Simulation summary

DFT-PBEsol run on monoclinic InGaO3(001) slab, 5.9 Å slab finished: valence band maximum below the vacuum level = 6.66 eV
PW91 run on CdZnS2 [P63mc], (10-10) surface, 3.5 Å film finished: valence band maximum below the vacuum level = 5.85 eV
DFT-PBEsol run on InBi(100) slab [P4/nmm], 7.4 Å slab finished: work function Φ = 4.09 eV
MACE-MPA-0 (machine-learned potential) run on ordered Si0.5Ge0.5(100) slab [Iba2], H-passivated thin film, t = 6.8 Å finished: surface energy γ relative to the bulk crystal and gas-phase H2 = 0.103 J/m^2
DFT-PBEsol run on MnP, slab model of the (100) surface, approximately 8 Å thick, with As on the outermost P sites finished: mean nearest-neighbor separation = 2.296 angstrom, thickness t measured between outermost atomic centres = 7.614 angstrom, nearest-neighbor distance between a substituted site and the rest of the film = 2.421 angstrom
DFT-HSE06 run on RbBr, slab model of the (001) surface, approximately 10 Å thick, with Cs on the outermost Rb sites finished: conduction band minimum below the vacuum level = 0.99 eV
MEAM (force field) run on Ni2Cu3 [C2/m], (001) surface, 8.0 Å film finished: surface formation energy = 1.83 J/m^2
DFT-PBE run on Sn4Se7S [R3m] (remark: doubtful: it includes the strain energy of another functional's geometry) finished: enthalpy of formation = -0.28 eV/atom
DFT-PBE run on ordered ZnS0.5Se0.5 [R3m] finished: cell length a = 3.947 angstrom, c = 19.36 angstrom
DFT-PBE run on ordered Si2.5Ge0.5N4 [Pm], V_N[0] (site 8 of 8), 28-atom simulation cell, with respect to the elemental phases (remark: doubtful) finished: formation enthalpy = 5.40 eV
DFT-r2SCAN run on BeHgZnTe3(010) slab [Cm], 6.4 Å slab finished: mean nearest-neighbor separation = 2.515 angstrom, film thickness (nucleus to nucleus) = 4.877 angstrom, closest atom–atom distance = 2.375 angstrom
PBE0@PBE run on α-PbO2-type GeO2 [Pbcn], (010) surface, 8.1 Å film finished: computed energy band gap = 3.60 eV; vs expt.: bulk GeO2 (rutile, P42/mnm): band gap 4.6 eV (single crystal, spectroscopic ellipsometry)